## PdSbTe (P213)
r²SCAN results
resistivity at 300 K: 29 μΩ cm

## Ra3WO6 (Fm-3m)
DD-r2SCANH with spin-orbit coupling results
computed band gap: 4.7 eV

## (331) pyrochlore Mn2Sc2O7 surface
r²SCAN results
remark: may be polar
surface energy: 1.6 J/m2

## perovskite KTaO3
HSE06 results
computed least direct gap: 4.23 eV
experimental value: smallest direct gap = 4.35 eV (single crystal, spectroscopic ellipsometry)

## CaCuGe (P-6m2)
r²SCAN results
density: 4.90 g/cm³
energy above competing phases: 21 meV/atom
cohesive energy: 3.78 eV/atom
states at Fermi level: 0.36 per eV per atom

## NaLuGeO4 (Pnma), gap: HSE06, wavelength: 589, thickness: 500
r²SCAN results
computed Kane energy of the transition across the least direct gap: 0.00 eV

## Zn2SnO4 (P4122)
r²SCAN results
bulk modulus: 165 GPa
experimental value: Zn2SnO4 (inverse cubic spinel, Fd-3m): bulk modulus = 150 GPa (300 K, high-pressure synchrotron powder XRD)

## (121) LiSc4Ge4 surface (Pnma)
r²SCAN results
work function: 2.8 eV

## SrGaH5 (Pnma)
r²SCAN results
magnetic moment: 0.0 μB/atom

## Sc2SeS (P63/mmc)
r²SCAN results
volume: 19 Å³/atom

## Cu2ZnGeTeS3 (Cm)
r²SCAN results
lattice thermal conductivity in its best direction at 300 K by the Boltzmann equation in r2SCAN: 7.29 W/(m K)
mean lattice thermal conductivity with one isotope of each element at 300 K by the Boltzmann equation in r2SCAN: 6.58 W/(m K)
share of the heat-carrying phonons' scattering that is by four-phonon collisions at 300 K by the Boltzmann equation in r2SCAN: 13.0 %
free path beyond which half of the heat is carried at 300 K by the Boltzmann equation in r2SCAN: 132.4 nm
lattice thermal conductivity along a at 300 K by the Boltzmann equation in r2SCAN: 7.29 W/(m K)
lattice thermal conductivity along b at 300 K by the Boltzmann equation in r2SCAN: 5.82 W/(m K)

## PbCd2O4 (Imma)
HSE06 results
lattice thermal conductivity in its best direction at 300 K by the Boltzmann equation in HSE06: 10.67 W/(m K)